First-principles data

With r²SCAN, we obtain for CsCo$_{2}$F$_{7}$ in #55 a site magnetic moment (max.) of 3.02 Bohr magnetons and a μ_0M_s of 0.00 T.
With r²SCAN+rVV10, we obtain for K$_{2}$F$_{5}$ in #12 a B$_{0}$ of 21 GPa.
Calculations on ScIrAs in #62 with r²SCAN yield a shear modulus G of 62 GPa and a Young's modulus (Y) of 165 GPa.
With r²SCAN, we obtain for PtBeSi in #216 a ρ of 8.99 g cm⁻³, an energy of cohesion of 5.23 eV/atom and a density of states at the Fermi level of 0.37 per eV per atom.
Calculations on Ti4Fe3Co9 in Pm-3m with r²SCAN yield a site magnetic moment (max.) of 3.13 Bohr magnetons, a μ_0M_s of 1.23 T, an unsigned degree of spin polarisation at E$_{F}$ of 70 % and a FM stabilisation energy against the most favourable competing order of 67 meV per magnetic atom.
With r²SCAN, we obtain for BaRh$_{3}$Pb$_{5}$ in #191 an average volume per atom of 27.0 Å³ per atom.
With r²SCAN, we obtain for Sr$_{12}$(O$_{2}$)$_{13}$ in #2 an average volume per atom of 14.7 Å³ per atom.
With r²SCAN, we obtain for Gd$_{3}$Al$_{11}$ in #71 a ρ of 4.69 g cm⁻³, a formation energy ΔE$_{cp}$ relative to the most competing phases of 24 meV per atom, an energy of cohesion of 4.05 eV/atom and a density of states at the Fermi level of 0.31 per eV per atom.
Calculations on SrGeOSe$_{2}$ in #19 with r²SCAN yield an E$_{f}$ of -1.64 eV/atom.
With r²SCAN, we obtain for Fe$_{2}$SiSe$_{4}$ in #62 a calculated E$_{g}$^dir of 0.57 eV. In the lab, Fe2SiSe4 (Pnma) shows a band gap of 0.66 eV (olivine-type orthorhombic, diffuse reflectance spectroscopy).
With HSE06, we obtain for Al2SnTe4 in C2/c a calculated band gap E$_{g}$ of 1.96 eV.
Calculations on KCuZrF$_{7}$ in #63 with r²SCAN yield a site magnetic moment (max.) of 0.75 Bohr magnetons, a μ_0M_s of 0.00 T and a FM stabilisation energy against the most favourable competing order of -44 meV per magnetic atom.
Calculations on TlF in #225 with HSEsol yield a calculated band gap E$_{g}$ of 2.79 eV.
With r²SCAN, we obtain for EuGaO$_{2}$Cl in #12 an E$_{f}$ of -2.51 eV/atom.
With r²SCAN, we obtain for AlReTcO$_{6}$ in #102 a shear modulus G of 129 GPa and a Young's modulus (Y) of 334 GPa.
Calculations on Li$_{4}$CuCl$_{5}$ in #12 with r²SCAN yield a ρ of 2.48 g cm⁻³, a formation energy ΔE$_{cp}$ relative to the most competing phases of 28 meV per atom and an energy of cohesion of 3.42 eV/atom.